When AlBP2 (No. 115) is calculated with PET-OMAD-S (machine-learned potential), the bulk modulus is 111 GPa.
When cubic niobium carbide (external pressure of 5 GPa) is calculated with DFT (PBEsol), the bulk modulus is 343 GPa. Experiment gives NbC (Fm-3m) at ambient pressure a bulk modulus of 296 GPa.
We ran PET-OMAD-S (machine-learned potential) on strontium hexaboride (No. 221) and found that its bulk modulus is 132 GPa.
We ran DFT (PBEsol) on rock-salt SrS (Fm-3m) (+3% shear strain between [001] and [110]) and found that its bulk modulus is 53 GPa. In the lab, unstrained SrS (Fm-3m) shows a bulk modulus of 58 GPa.
When ordered Sn0.5Si0.5O2 (No. 65) is calculated with DFT (PBEsol), the bulk modulus is 241 GPa.
We ran PET-OMAD-S (machine-learned potential) on YAuO2 (No. 194) (using the YAgO2 cell parameters) and found that its bulk modulus is 120 GPa.
When rhombohedral aluminum carbide (No. 166) (external pressure of 20 GPa) is calculated with DFT (PBEsol), the bulk modulus is 239 GPa. Experiment gives Al4C3 (R-3m) at ambient pressure a bulk modulus of 233 GPa.
We ran DFT (PBEsol) on rutile SnO2 (P42/mnm) (-1% biaxial strain in the (001) plane) and found that its bulk modulus is 206 GPa. Experiment gives unstrained SnO2 (cassiterite (rutile structure), P42/mnm) a bulk modulus of 212.3 GPa (298 K, adiabatic).
When Heusler TiNi2Al is calculated with DFT (PBEsol), the bulk modulus is 180 GPa.
When cubic BAs (F-43m) (+3% uniaxial strain along [111]) is calculated with DFT (PBEsol), the bulk modulus is 127 GPa. Experimentally, unstrained BAs (zinc blende, F-43m) has a bulk modulus of 148 GPa.
We ran DFT (PBEsol) on Ru2Cu (No. 164) and found that its bulk modulus is 256 GPa.
We ran DFT (PBEsol) on Ga2AlP2Sb (No. 156) and found that its bulk modulus is 70 GPa.
We ran r2SCAN meta-GGA on InAu2Sb (P-6m2) and found that its bulk modulus is 91 GPa.
We ran DFT (PBEsol) on K2HgO2 (No. 139) and found that its bulk modulus is 32 GPa.
When fcc platinum is calculated with r2SCAN meta-GGA, the bulk modulus is 273 GPa. In the lab, it shows a bulk modulus of 276 GPa (fcc, 298 K, annealed).
When BaIr2P2 (No. 139) is calculated with DFT (PBEsol), the bulk modulus is 110 GPa.